DFT results

compound, space group, case, functional, V/N [Å³/atom], experimental value
rhombohedral Lu2SiI2, "R-3m, No. 166", -, rev-vdW-DF2, 30.2, -
trigonal K2Hf(BO3)2, "P-3, No. 147", -, r²SCAN, 13.8, -
monoclinic ScRhPd2H2, "C2, No. 5", spin polarisation off, r²SCAN, 11.1, -
hexagonal KLu2Zn3Ge3, "P-6m2, No. 187", -, r²SCAN, 21.7, -
monoclinic Hf4CNCl4, "P2/m, No. 10", -, r²SCAN+rVV10, 17.5, -
rhombohedral RuCu4Al7, "R-3m, No. 166", -, r²SCAN, 14.4, -
HgO, C2/c, -, r²SCAN+rVV10, 16.1, HgO (Imm2): volume 16.13 Å³/atom (diffraction)
trigonal K3Lu(AsO4)2, "P-3m1, No. 164", -, r²SCAN, 15.6, -
trigonal ZnBN, "P-3m1, No. 164", -, r²SCAN+rVV10, 10.9, -
orthorhombic Cu2Ta3S6, "Cmcm, No. 63", -, optB86b-vdW, 17.3, -
LiGa2, F-43m, -, r²SCAN, 17.8, -
tetragonal rubidium tetraperoxotantalate (Rb3Ta(O2)4), "I-42m, No. 121", -, r²SCAN, 16.7, volume 16.76 Å³/atom (diffraction)